First-principles data

Mg$_4$SSe$_2$Te [R3m, No. 160] was studied in AM05, where its ΔE$_f$ equals -1.10 eV/atom.
Be2C3 [Pnnm] (+3.6% uniaxial strain along [010]) was studied in r2SCAN meta-GGA, where its static dielectric constant equals 14.1.
Within r2SCAN meta-GGA, CdZn4Se2Te3 [R3m] (+2% uniaxial strain along [1-100]) is found to have a volume per atom of 27.6 Å³/atom.
Hf$_2$NbAg [P4/mmm, No. 123] was studied in r2SCAN meta-GGA, where its phonon-induced electrical resistivity parallel to the basal plane at room temperature equals 28.52 μΩ-cm, its phonon-limited resistivity along the c axis at room temperature equals 40.65 μΩ-cm, its electron-phonon interaction constant lambda equals 0.682 and its conduction-electron mean free path at room temperature equals 3.273 nm.
Within DFT-LDA, Sr$_2$Ru$_4$Si$_2$AsP [Amm2, No. 38] is found to have a volume per atom of 17.4 Å³/atom.
Within SCAN+rVV10, Sr$_2$Au$_3$Ga [Pmm2, No. 25] is found to have a volume per atom of 24.4 Å³/atom.
Within DFT (PBEsol), InAl$_2$NP$_2$ [Imm2, No. 44] is found to have a calculated minimum direct band gap of 0.843 eV.
Within HSE06 hybrid DFT, LaIr$_3$Pt$_2$ [P6/mmm, No. 191] (remark: doubtful: it includes the strain energy of another functional's geometry) is found to have a ΔE$_f$ of -0.57 eV/atom.
CoMo3 [C2/m] was studied in PBEsol+DMFT, where its maximum long-time d-shell magnetic moment in the paramagnetic phase equals 0.865 μ_B, its highest instantaneous on-site magnetic moment of the d electrons equals 1.762 μ_B and its effective mass enhancement equals 1.953.
Within optB88-vdW, ZrPtPdZn [Imm2] is found to have a calculated E$_g$ of 0.00 eV.
Within SevenNet-0 (machine-learned potential), Ti$_2$Nb$_3$ [R$\bar{3}$m, No. 166] is found to have a Voigt–Reuss–Hill shear modulus of 9.75 GPa, a Hill-averaged Young's modulus of 28.60 GPa, an elastic stiffness coefficient c$_{11}$ of 158.5 GPa, an elastic stiffness coefficient c$_{12}$ of 137.4 GPa, an elastic stiffness coefficient c$_{13}$ of 133.5 GPa and an elastic stiffness coefficient c$_{33}$ of 152.8 GPa.
SrTaNO$_2$ [I4cm, No. 108] was studied in DFT (PBEsol), where its volume per atom equals 12.9 Å³/atom.
Within r²SCAN+D3(BJ), CuSe [Pmmn, No. 59] (with the lattice vectors of CuTe) (remark: without LO-TO splitting) is found to have a maximum zone-center phonon frequency (no LO-TO splitting) of 221 cm⁻¹. Experiment gives unstrained CuSe (hexagonal CuSe, P63/mmc) a highest zone-centre phonon of 262 cm⁻¹ (powder, micro-Raman spectroscopy).
Bi3AsO4F4 [P1] was studied in DFT-LDA (remark: doubtful: it includes the strain energy of another functional's geometry), where its ΔE$_f$ equals -1.94 eV/atom.
Within r2SCAN meta-GGA, SrBa$_2$Zn$_2$Ga$_2$ [R$\bar{3}$m, No. 166] is found to have a theoretical density of 4.415 g/cm^3, an average nearest-neighbor distance ⟨d$_{NN}$⟩ of 2.943 Å, an a of 4.519 Å, a cell parameter along the c axis of 40.35 Å and an average distance from the Ba site to its 10 nearest neighbors of 3.849 Å.
TiNiCuAl [P$\bar{6}$m2, No. 187] (with the lattice vectors of ZrNiCuAl) was studied in HISS, where its DOS near E$_F$ (about ±0.2 eV) equals 0.542 states/eV per atom.
Mo$_2$Si$_3$C$_5$ [R3m, No. 160] (+2% equibiaxial strain in (0001)) was studied in r2SCAN meta-GGA, where its strain perpendicular to the (0001) plane equals -1.089 %.
In$_6$AlAs$_6$Sb [R3m, No. 160] was studied in BLYP+D3(BJ) (remark: doubtful: it includes the strain energy of another functional's geometry), where its ΔE$_f$ equals -0.23 eV/atom.
Within SevenNet-0 (machine-learned potential), ScLiO2 [R-3m] is found to have an elastic stiffness coefficient c$_{11}$ of 211.3 GPa, an elastic stiffness coefficient c$_{12}$ of 72.49 GPa, an elastic stiffness coefficient c$_{13}$ of 45.28 GPa, an elastic stiffness coefficient c$_{33}$ of 265.9 GPa, an elastic stiffness coefficient c$_{44}$ of -6.67 GPa and a highest Γ-point phonon frequency of the simulation cell of 780.7 cm⁻¹.
Within DFT (PBEsol), CdHg$_2$ZnTe$_3$S [Cm, No. 8] is found to have a calculated E$_g$ of 0.00 eV.
Within r2SCAN meta-GGA, NaAgLiSb [P63mc] (+0.5% biaxial strain in the (0001) plane) is found to have a strain perpendicular to the (0001) plane of -0.135 %.
Within r²SCAN+D3(BJ), LaAl$_2$LuO$_6$ [P3m1, No. 156] (remark: without LO-TO splitting) is found to have a maximum zone-center phonon frequency (no LO-TO splitting) of 869 cm⁻¹.
Within DFT (PBEsol), CaLaPd$_2$As$_2$ [P$\bar{3}$m1, No. 164] is found to have a DOS near E$_F$ (about ±0.2 eV) of 0.313 states/eV per atom.
Within HSE06 hybrid DFT, TaAu$_5$ [C2/m, No. 12] is found to have a wavenumber of the lowest-lying optical phonon at the Brillouin zone centre (negative if imaginary) of 40.23 cm⁻¹.